DFT results

At the PBEsol level, CsReN2F2 in C2/c (-1% uniaxial strain along [100]) shows a volume of 19 Å³ per atom.
At the PBEsol level, Al2 Bi1 O6 Sc1 in I-42m (at 4 GPa) shows a volume of 10 Å³ per atom.
According to MACE-MPA-0 (machine-learned potential), Bi1 Cu2 In1 O4 in P2/m has a volume of 16 Å³ per atom.
At the r2SCAN+rVV10 level, 1T-TiTe2 in P-3m1 (-2.4% biaxial strain in the (0001) plane) shows a volume of 27 Å³ per atom. As measured, unstrained TiTe2 (P-3m1) has a volume of 26.76 Å³/atom (diffraction).
At the PBE+U level, zinc-blende ZnSe in F-43m shows a volume of 23 Å³ per atom. Measurements on it find a volume of 22.55 Å³/atom (diffraction).
According to PBE+D3(BJ), Bi2 Sb2 Se3 Te3 in R3m (+1% uniaxial strain along [11-20]) has a volume of 30 Å³ per atom.
At the PBEsol level, Pt2LiIn in P4/mmm shows a volume of 15 Å³ per atom.
According to RPBE, Ge1 Mg1 N2 in P3m1 (+2% biaxial strain in the (0001) plane) has a volume of 13 Å³ per atom.
At the MACE-MPA-0 (machine-learned potential) level, Al4 Cu1 Mg1 O8 in F-43m shows a volume of 10 Å³ per atom.
At the PBEsol level, Al4 Pt3 Rh1 in R3 shows a volume of 14 Å³ per atom.
At the PBEsol level, hexagonal-diamond Ge in P63/mmc shows a volume of 23 Å³ per atom. As measured, Ge (Fd-3m) has a volume of 22.64 Å³/atom (298 K, diffraction).
At the PET-OMAD-S+D3(BJ) (machine-learned potential) level, As1 I4 Li1 in C2/m shows a volume of 30 Å³ per atom.
According to PBEsol, YAg in Pm-3m has a volume of 23 Å³ per atom. In the lab, it shows a volume of 23.52 Å³/atom (diffraction).
At the PBEsol level, Co4 Mg1 O8 in R3m shows a volume of 10 Å³ per atom.
At the PET-OMat-S (machine-learned potential) level, As2 Ga4 P1 Sb1 in Pmm2 shows a volume of 24 Å³ per atom.
According to PET-MAD-S 1.6 (machine-learned potential), B1 F10 P1 Pb1 in P-62m has a volume of 14 Å³ per atom.
At the MEAM (force field) level, CuAu-I-type MnNi (at 9 GPa) shows a volume of 11 Å³ per atom. As measured, MnNi (P4/mmm) at ambient pressure has a volume of 11.89 Å³/atom (diffraction).
According to optB88-vdW, corundum (Al2O3) has a volume of 9 Å³ per atom. In experiments on Al2O3 (R-3c), the volume is 8.47 Å³/atom (diffraction).
At the PET-OMAD-S (machine-learned potential) level, Co2 Ni1 Si6 in Immm (at 20 GPa) shows a volume of 11 Å³ per atom.
According to CHGNet 0.3.0 (machine-learned potential), Fe3 Ni1 in Fm-3m (at 9 GPa) has a volume of 11 Å³ per atom.
At the r2SCAN level, Na2 Pt1 Si2 in P-3m1 shows a volume of 29 Å³ per atom.
According to LDA, Al1 Cl1 Li1 N1 in R3m has a volume of 12 Å³ per atom.
According to PBE, La2Au3Sb in Pmm2 (-0.5% biaxial strain in the (001) plane) has a volume of 26 Å³ per atom.
At the PBEsol level, MoSi2-type TaNi2 shows a volume of 13 Å³ per atom. As measured, TaNi2 (I4/mmm) has a volume of 13.11 Å³/atom (diffraction).